Simulation summary

Crystal, Space group, Method, Volume per atom [Å3/atom], expt.
rhombohedral NbKO3, R3m, r²SCAN+rVV10, 12.9, NbKO3 (P4mm): volume = 12.98 Å³/atom (diffraction)
ordered AgGa0.5Al0.5O2, P-3m1, r²SCAN+rVV10, 11.4, -
V5GeSi2, I4/mcm, DFT-PBEsol, 13.1, -
ZnLi4Si, P-3m1, DFT-r2SCAN, 14.3, -